AlAsO4 [Cmcm] | PBEsol | atomic volume 10.5 Å3/atom [experiment: AlAsO4 (P3121): volume = 13.66 Å³/atom (diffraction)]
LaTbAl₄ [F4̄3m] | r2SCAN | E_form -0.54 eV per atom
Mg₂ScSbO₆ [R3] | LDA | atomic volume 10.7 Å3/atom
zinc indium sulfide (ZnIn₂S₄) [P2₁/m] | r²SCAN+rVV10 | atomic volume 22.9 Å3/atom [experiment: ZnIn2S4 (R3m): volume = 22.65 Å³/atom (diffraction)]
La2Co [Pnnm] | PBE | E_form -0.09 eV per atom
LaRuSb (0 0 1) surface [P4/nmm] | r2SCAN | specific surface energy 0.40 J/m^2
YCuGe [P6₃/mmc] | r2SCAN | total magnetic moment per atom 0.00 μB/atom
L12 erbium trialuminide | r2SCAN | E_form -0.46 eV per atom
KRhPb₄ (0 0 1) surface [P4/nbm], different surface termination | PBE | specific surface energy 0.25 J/m^2
BaNi₂Si₂ [I4/mmm] | r²SCAN+rVV10 | E_form -0.52 eV per atom
Ca2Ni3O8 [C2/m] | PET-MAD corrected by r²SCAN+U, by classical dynamics (remark: an upper limit) | log₁₀ D*(O) (value or upper bound, 1200 K, 2% O vacancies, MD with a DFT-corrected MLIP) -8.00 cm²/s | log₁₀ σ_O (ionic, 1200 K, 2% of O sites vacant, value or upper limit) -2.41 log₁₀ of S/cm
ZrNF [Pmmn] | r²SCAN+D4 | atomic volume 12.7 Å3/atom
Li₄TlSbO₆ [C2/m] | r²SCAN+rVV10 | E_form -1.80 eV per atom
ZnTe, doped with 10^16.9 cm⁻³ Ag, grown at 620 °C with anion share 1 | VASP (PBEsol) (remark: in holes, at the solubility limit) | doping limit in cm⁻³ (log10) 20.09
BaSr₆O₂(O₂)₅ [C2/m] | r2SCAN | stabilisation energy of the self-trapped hole relative to the delocalised hole 0.97 eV | separation between the STH level and the top of the valence band 2.45 eV
TiN on 2.1 nm HfO2 and 0.5 nm SiO2, cap plane with 1 Ta, oxygen plane with 3 N, contact plane with 4 Hf | drift-diffusion with the PBEsol/HSE06 barrier | Vth 0.197 V | sheet carrier concentration in the channel 8.81 10¹²/cm²